Within r²SCAN, NaTaF6 (Fm-3m) is found to have a volume of 18.2 Å³/atom.
rhombohedral Nd3DyS6 (R-3) was studied in r²SCAN+rVV10, where its volume equals 27.6 Å³/atom.
cubic ZrFeRhGa (F-43m) was studied in r²SCAN, where its volume equals 15.1 Å³/atom.
trigonal LiAcCu2Sb2 (P-3m1) was studied in r²SCAN, where its volume equals 22.0 Å³/atom.
C16H14N2O5 (P-1) was studied in r²SCAN+rVV10, where its volume equals 9.2 Å³/atom.
Within r²SCAN+rVV10, monoclinic Ba4PdI4 (C2/m) is found to have a volume of 44.8 Å³/atom.
Within r²SCAN, tetragonal Ti2Pd9Au (P4/mmm) is found to have a volume of 15.1 Å³/atom.
In experiments on SnSe (Fm-3m), the volume is 27.27 Å³/atom (diffraction). SnSe (R3m) was studied in r²SCAN+rVV10, where its volume equals 27.0 Å³/atom.